First-principles data

formula  symmetry  system  theory  remark  result  experiment
InSb3SeTe5  Pm, #6  -  vdW-DF3-opt2  -  average volume per atom 31 A^3/atom  -
AgCu5Pt2  P4/mmm, #123  -  EAM (force field)  without LO-TO splitting  highest phonon wavenumber at q = 0 (without LO–TO splitting) 250 cm^-1  -
Mg4N6NbTa  Cm, #8  at 10 GPa  r2SCAN meta-GGA  -  static εr 25  -
MoSe4V  P-6m2, #187  -  RPA@r2SCAN  -  formation energy from the elements -0.8 eV atom⁻¹  -
Cu3Ta  Pm-3m, #221  on the lattice of TaCo3  rev-vdW-DF2  -  lowest zone-center optical phonon frequency (negative if imaginary) 137.7 cm^-1  -
Ba3Cu2Cd2As4  P-3m1  -  HSE06 hybrid DFT  doubtful  electron effective mass 0.11 mₑ  -
As4TiV3Zr4  C2/m, #12  -  PET-MAD-S 1.6 (machine-learned potential)  -  B0 127 GPa  -
cubic double perovskite MnO6Sr2W  -  -  r2SCAN meta-GGA  -  average volume per atom 13 A^3/atom  MnO6Sr2W (P21/c): volume 12.92 Å³/atom (diffraction)